Computed values

When B6Na3O13V in P212121, #19 (r2SCAN-optimized structure) is calculated with HISS, the computed electronic band gap is 5.94 eV. Experiment gives LaOBr (P4/nmm) an optical gap of 5.35 eV (powder, diffuse reflectance edge). We ran optB86b-vdW on lanthanum oxybromide in P4/nmm, #129 and found that its computed electronic band gap is 3.63 eV.